| Crystal | Space group | System | Functional | Remark | Result | observed |
|---|---|---|---|---|---|---|
| monoclinic Rb₂ZnAsH | No. 11 | - | HSE06 | - | unit-cell parameter a 7.239 angstrom; cell length b 4.235 angstrom; c-axis length 10.10 angstrom | - |
| cubic Cs₂CdSnCl₆ | No. 225 | - | r2SCAN | - | unit-cell parameter a 10.83 angstrom | - |
| cubic tin disulfide | No. 227 | copper atom occupying a tin lattice site, 6.25% Cu substitution | r2SCAN | - | unit-cell parameter a 10.39 angstrom; mean dopant-site bond length (CN = 6) 2.411 angstrom; per-atom volume change ΔV/V0 -1.350 % | - |
| monoclinic Sr₂Ca₂Au | No. 12 | - | r2SCAN | - | unit-cell parameter a 8.390 angstrom; cell length b 13.65 angstrom; c-axis length 8.149 angstrom | - |
| tetragonal barium molybdate | No. 141 | - | HSE06 | - | unit-cell parameter a 8.030 angstrom; c-axis length 7.132 angstrom | - |
| delafossite ScCuO2 | R-3m | Ag substituting for Sc, 25% Ag | r2SCAN | - | unit-cell parameter a 3.241 angstrom; c-axis length 17.25 angstrom; mean dopant-site bond length (CN = 6) 2.273 angstrom; per-atom volume change ΔV/V0 1.957 % | - |
| tetragonal hafnium disulfide | No. 141 | phosphorus atom occupying a sulfur lattice site, 1 out of 16 | PBEsol | - | unit-cell parameter a 7.181 angstrom; c-axis length 10.26 angstrom; mean dopant-site bond length (CN = 3) 2.562 angstrom; per-atom volume change ΔV/V0 -0.698 % | - |
| tetragonal ReSTe | No. 119 | - | r2SCAN | - | unit-cell parameter a 7.167 angstrom; c-axis length 10.13 angstrom | - |
| Ga7As2Sb5 | Cm | Sn substituting for Sb (site 5 of 5), 1 in 15 | r2SCAN | - | unit-cell parameter a 7.357 angstrom; cell length b 4.246 angstrom; c-axis length 24.41 angstrom; mean dopant-site bond length (CN = 4) 2.602 angstrom; per-atom volume change ΔV/V0 -0.066 % | - |
| monoclinic Nb₃WMo₆ | No. 11 | - | r2SCAN | - | unit-cell parameter a 7.836 angstrom; cell length b 4.509 angstrom; c-axis length 9.580 angstrom; mass per unit volume 10.59 g/cm3; average nearest-neighbour interatomic distance 2.738 angstrom; interaxial angle β in the conventional cell 105.9 deg | - |
| tetragonal ordered In₀.₅Al₀.₅P₀.₂₅As₀.₇₅ | No. 115 | selenium atom occupying a phosphorus lattice site, 1 out of 4 | r2SCAN | - | unit-cell parameter a 4.149 angstrom; c-axis length 11.73 angstrom; mean dopant-site bond length (CN = 4) 2.713 angstrom; per-atom volume change ΔV/V0 1.415 % | - |
| cubic Ba₂SnBiO₆ | No. 225 | zirconium atom occupying a tin lattice site, 1 out of 4 | r2SCAN | - | unit-cell parameter a 8.534 angstrom; mean dopant-site bond length (CN = 6) 2.080 angstrom; per-atom volume change ΔV/V0 0.724 % | - |
| Zr2Fe3Ni | P63/mmc | - | PBEsol | doubtful | unit-cell parameter a 4.807 angstrom; c-axis length 8.137 angstrom | - |
| orthorhombic Pd₈Zn₃P₂ | No. 65 | - | r2SCAN | - | unit-cell parameter a 7.668 angstrom; cell length b 12.78 angstrom; c-axis length 4.057 angstrom; mass per unit volume 9.271 g/cm3; average nearest-neighbour interatomic distance 2.455 angstrom; minimum distance between any two atoms 2.374 angstrom | - |
| La3NiAl5 | P31m | Si substituting for Al (9-fold site), 1 in 15 | r2SCAN | - | unit-cell parameter a 7.254 angstrom; c-axis length 4.495 angstrom; mean dopant-site bond length (CN = 9) 3.050 angstrom; per-atom volume change ΔV/V0 -0.781 % | - |
| rhombohedral ordered Mg₀.₅Cd₀.₅Se₀.₅Te₀.₅ | No. 160 | zinc atom occupying a cadmium lattice site, 25% Zn substitution | HSE06 | - | unit-cell parameter a 4.402 angstrom; c-axis length 21.53 angstrom; mean dopant-site bond length (CN = 4) 2.617 angstrom; per-atom volume change ΔV/V0 -2.481 % | - |
| Ta2CrMn8Al | P3m1 | - | r2SCAN | doubtful | unit-cell parameter a 4.880 angstrom; c-axis length 7.765 angstrom | - |
| tetragonal MgMnP | No. 129 | - | r2SCAN | - | unit-cell parameter a 3.711 angstrom; c-axis length 6.321 angstrom | - |
| orthorhombic ordered ZrW₀.₅Mo₀.₅S₄ | No. 25 | phosphorus atom occupying a sulfur lattice site (next to 2 Mo and 1 Zr), 1 out of 16 | r²SCAN+D3(BJ) | - | unit-cell parameter a 3.391 angstrom; cell length b 12.14 angstrom; c-axis length 5.949 angstrom; mean dopant-site bond length (CN = 3) 2.335 angstrom; per-atom volume change ΔV/V0 1.916 % | - |
| MgB2F8 | C2/m | - | r²SCAN+D3(BJ) | - | unit-cell parameter a 8.803 angstrom; cell length b 5.089 angstrom; mass per unit volume 2.637 g/cm3; average nearest-neighbour interatomic distance 1.443 angstrom; interaxial angle β in the conventional cell 90.01 deg | - |
| L12-ordered CoPt₃ | - | - | PBEsol | - | unit-cell parameter a 3.831 angstrom | a = 3.84 Å (L1_2) |
| tetragonal PtPd₄Ni₄ | No. 139 | - | r2SCAN | - | unit-cell parameter a 8.073 angstrom; c-axis length 3.655 angstrom | - |
| Cu3BiS4 | Pmn21 | - | r2SCAN | - | unit-cell parameter a 7.633 angstrom; cell length b 6.565 angstrom; c-axis length 6.435 angstrom; mass per unit volume 5.435 g/cm3; average nearest-neighbour interatomic distance 2.311 angstrom; minimum distance between any two atoms 2.250 angstrom | - |
| tetragonal Au₆Si | No. 123 | - | r2SCAN | - | unit-cell parameter a 4.193 angstrom; c-axis length 7.029 angstrom | - |
| orthorhombic SrYAuSe₃ | No. 63 | - | r2SCAN | - | unit-cell parameter a 4.143 angstrom; cell length b 13.82 angstrom; c-axis length 10.70 angstrom | - |
| rhombohedral BaVF₆ | No. 166 | - | r2SCAN | - | unit-cell parameter a 7.401 angstrom; c-axis length 7.109 angstrom | - |
| orthorhombic CsTe | No. 55 | - | r2SCAN | - | unit-cell parameter a 6.206 angstrom; cell length b 11.72 angstrom; c-axis length 5.053 angstrom | a = 11.629, b = 6.128, c = 4.96 Å (Rietveld refinement of powder diffraction data, on the paper's own axes) |
| inverse spinel nickel cobaltite | No. 74 | zinc atom occupying a cobalt lattice site (6-fold site), 1 out of 8 | r2SCAN | doubtful: the cells may differ in a second way, such as a distortion that only some of them made, so their differences needn't come from the stated change | unit-cell parameter a 5.762 angstrom; cell length b 5.774 angstrom; c-axis length 8.064 angstrom; per-atom volume change ΔV/V0 0.922 % | - |
| monoclinic CsNaGeF₆ | No. 5 | - | r2SCAN | - | unit-cell parameter a 5.610 angstrom; cell length b 9.710 angstrom; c-axis length 6.211 angstrom; mass per unit volume 3.362 g/cm3; average nearest-neighbour interatomic distance 1.995 angstrom; average bond length from Na to its 6 closest atoms 2.285 angstrom | - |
| orthorhombic ordered ZnS₀.₂₅Se₀.₅Te₀.₂₅ | No. 38 | - | HSE06 | - | unit-cell parameter a 4.064 angstrom; cell length b 8.131 angstrom; c-axis length 11.49 angstrom; mass per unit volume 5.064 g/cm3; average nearest-neighbour interatomic distance 2.434 angstrom; average bond length from Zn to its 4 closest atoms 2.491 angstrom | - |
| monoclinic MnAsS₄ | No. 12 | - | r²SCAN+rVV10 | - | unit-cell parameter a 11.63 angstrom; cell length b 3.389 angstrom; c-axis length 5.942 angstrom; mass per unit volume 3.712 g/cm3; average nearest-neighbour interatomic distance 2.338 angstrom; interaxial angle β in the conventional cell 99.61 deg | - |
| monoclinic Y₆BS₅ | No. 12 | - | r2SCAN | - | unit-cell parameter a 6.767 angstrom; cell length b 11.71 angstrom; c-axis length 6.765 angstrom; mass per unit volume 4.630 g/cm3; average nearest-neighbour interatomic distance 2.663 angstrom; interaxial angle β in the conventional cell 109.5 deg | - |